{"formula": "Ca3Ni8Cd", "sg": "R3m", "case": "at 5 GPa", "xc": "DFT-r2SCAN", "density of states within about 0.4 eV of the Fermi level [states/eV per atom]": 0.825}
{"formula": "ordered CrGe₂Se₀.₅Te₂.₅", "sg": "C2/m, No. 12", "xc": "SevenNet-0 (machine-learned potential)", "volume [Å³ per atom]": 25.3}
{"formula": "Hf1 Nb1 Se6 Sr2", "sg": "P4/mmm, No. 123", "xc": "DFT-PBEsol", "density of states within about 0.2 eV of the Fermi level [states/eV per atom]": 0.318}
{"formula": "C5N4", "sg": "R3c", "case": "at 2 GPa", "xc": "HLE17", "remark": "doubtful", "mean electron effective mass [electron masses]": 2.53}
{"formula": "Co2HfSi2", "sg": "I4/mmm", "xc": "PET-OMat-S (machine-learned potential)", "formation energy [eV per atom]": -0.75}
{"formula": "Co1 O6 Pb2 Te1", "sg": "R-3, No. 148", "xc": "DFT-HSE06", "calculated band gap [eV]": 3.50}
{"formula": "Cd1 Hg1 Mg1 S3", "sg": "C222₁, No. 20", "xc": "DFT-r2SCAN", "bulk modulus [GPa]": 60}
{"formula": "LaPd6Sb", "sg": "P4/mmm", "xc": "MACE-MPA-0 (machine-learned potential)", "lowest optical phonon at the zone centre (negative if imaginary) [cm⁻¹]": 54.50}
{"formula": "rocksalt InTe", "case": "+2% axial strain in the [110] direction", "expt.": "unstrained InTe (tetragonal TlSe-type, I4/mcm): band gap = 0.4 eV (77 K, scanning tunnelling spectroscopy)", "xc": "DFT-HSE06", "calculated band gap [eV]": 0.00}
{"formula": "Al3 Ce1 Co2", "sg": "P6/mmm, No. 191", "xc": "DFT-r2SCAN", "remark": "doubtful", "elastic constant C13 [GPa]": 61.05, "elastic constant C33 [GPa]": 216.8, "elastic constant C44 [GPa]": 84.38, "largest spin moment on one atom [μB]": 1.130, "Poisson's ratio (Hill average)": 0.238, "longitudinal speed of sound in a polycrystal [km/s]": 5.754}
{"formula": "LiLuNiSi", "sg": "F-43m", "case": "on the lattice of LiScNiSi", "xc": "DFT-PBEsol", "net magnetic moment [μB per atom]": 0.00}
{"formula": "Al2 Co1 Fe1 Ir2 Zr2", "sg": "P-4m2, No. 115", "case": "+1% axial strain in the [001] direction", "xc": "DFT-HSE06", "calculated band gap [eV]": 0.00}
{"formula": "Ni1 O4 Se1", "sg": "Cmcm, No. 63", "xc": "GW (G0W0@r2SCAN)", "remark": "not the ground state", "calculated band gap [eV]": 4.21}
{"formula": "Ca1 H6 Lu1 Na1", "sg": "P-6, No. 174", "case": "-0.8% isotropic strain within the (11-20) plane", "xc": "PBEsol+D3(BJ)", "remark": "doubtful", "hole mass (harmonic mean over directions) [m_e]": 1.528}
{"formula": "θ-Ni₂Si", "expt.": "volume = 10.51 Å³/atom (diffraction)", "xc": "PET-OMat-S (machine-learned potential)", "volume [Å³ per atom]": 10.9}
{"formula": "S7 Se3 Sn4 Zr1", "sg": "P3m1, No. 156", "xc": "r2SCAN+rVV10", "lattice constant a [Å]": 3.709, "lattice constant c [Å]": 30.08, "density [g/cm³]": 4.759, "mean distance to the nearest neighbour [Å]": 2.603}
{"formula": "Al2 Ga2 N7 Sc3", "sg": "R3m, No. 160", "xc": "r2SCAN+D3(BJ)-ATM", "mean electron effective mass [electron masses]": 0.45}
{"formula": "NaHgSe", "sg": "C2/m", "case": "+2% uniaxial strain along [001]", "xc": "TASK", "hole mass (harmonic mean over directions) [m_e]": 0.629}
{"formula": "Ge4 In3 O14 Y1", "sg": "R-3m, No. 166", "xc": "DFT-HSE06", "calculated band gap [eV]": 3.55}
{"formula": "La1 Lu5 Ni2 Ru4", "sg": "I4/mmm, No. 139", "xc": "r2SCAN+rVV10", "formation energy [eV per atom]": -0.42}
{"formula": "Li2CdSi", "sg": "F-43m", "case": "on the lattice of Li2ZnSi", "xc": "DFT-HSE06", "calculated band gap [eV]": 0.47}
{"formula": "Mn5In2Al", "sg": "I4/mmm", "xc": "DFT-HSE06", "net magnetic moment [μB per atom]": 2.21}
{"formula": "Au6 Nb1 Zn1", "sg": "P4/mmm, No. 123", "xc": "DFT-PBEsol", "remark": "doubtful", "lattice constant a [Å]": 6.884, "lattice constant c [Å]": 2.845}
{"formula": "Rh7Sn", "sg": "Fm-3m", "xc": "DFT-r2SCAN", "remark": "doubtful: it includes the strain energy of another functional's geometry", "formation energy [eV per atom]": -0.13}
{"formula": "Co1 Mn1 Pt6", "sg": "P4mm, No. 99", "xc": "DFT-r2SCAN", "calculated band gap [eV]": 0.00}
{"formula": "C₄H₁₀", "sg": "P2₁/c, No. 14", "expt.": "a = 5.708, b = 5.174, c = 7.87 Å (65 K, neutron powder diffraction, on the paper's own axes)", "xc": "HSE06+D3", "lattice constant a [Å]": 5.622, "lattice constant b [Å]": 5.116, "lattice constant c [Å]": 7.800, "density [g/cm³]": 0.891, "mean distance to the nearest neighbour [Å]": 1.093, "β of the conventional cell [°]": 105.1}
{"formula": "Co8 Ni1", "sg": "I4/mmm, No. 139", "xc": "DFT-HSE06", "net magnetic moment [μB per atom]": 1.79}
{"formula": "ordered In₀.₂Ga₀.₈As₀.₂P₀.₂Sb₀.₆", "sg": "P1, No. 1", "xc": "SOGGA11-X", "calculated smallest direct gap [eV]": 2.219}
{"formula": "Ag3 Ni2", "sg": "I4/mmm, No. 139", "xc": "DFT-HSE06", "remark": "doubtful: the cell isn't fully relaxed", "calculated band gap [eV]": 0.00}
{"formula": "Ge1 Si2", "sg": "Cmcm, No. 63", "xc": "DFT-r2SCAN", "density of states within about 0.2 eV of the Fermi level [states/eV per atom]": 0.400}
{"formula": "Li2SnO3", "sg": "Cmc21", "xc": "rigid-ion Morse (force field)", "remark": "doubtful: it relaxed to a cell whose proportions differ from the given one's by over 8%; without LO-TO splitting", "highest zone-center phonon frequency [cm⁻¹]": 770}
{"formula": "Ba1 O2 Zn1", "sg": "P3₁21, No. 152", "case": "+1% axial strain in the [0001] direction", "xc": "DFT-r2SCAN", "hole mass (harmonic mean over directions) [m_e]": 1.985, "energy relative to the unstrained cell [meV/atom]": 0.421, "uniaxial stress, positive in tension [GPa]": 0.885}